[LDA] (0001) rhombohedral Bi2Se3 surface (R-3c), 6.5 Å film: calculated band gap = 0.9 eV; vs measured: bulk Bi2Se3 (tetradymite, R-3m): band gap 0.27 eV (298 K)
[r²SCAN] (100) tetragonal Y2MgS3 surface (I4/mmm), 7.6 Å film: surface energy = 1.1 J/m2
[PBEsol] Na2Tl3Br5 (C2/m), (110) surface, 8.4 Å film: surface energy = 0.2 J/m2
[HSEsol] cubic Fe4LaSr3O12 (Im-3m), La_Sr (q = 0) center, 40-atom cell: net spin moment of the cell = 35 μB, largest spin moment on one atom = 3.806 μB
[r²SCAN+D3(BJ)-ATM] tetragonal AlIn4PAs4 (I-4m2): hole mass (harmonic mean over directions) = 0.123 m_e
[HSE06] orthorhombic Hg5O4Cl2 (Ibam), S_O center, 1 in 16: substitution energy = 0.1 eV
[PBEsol] orthorhombic PbAgCs2Br3Cl3 (Fmm2): density of states within about 0.4 eV of the Fermi level = 0.164 states/eV per atom, highest zone-centre vibration of the computed cell = 223.2 cm⁻¹
[r²SCAN+D3(BJ)-ATM] tetragonal Cu4O3 (I41/amd): density of states within about 0.4 eV of the Fermi level = 0.164 states/eV per atom, spin polarisation near the Fermi level = -9.09 %, largest spin moment on one atom = 0.628 μB; vs measured: ordered moment 0.46 μB (for Cu, on Cu²⁺, the only magnetic site, by neutron diffraction, on a natural single crystal)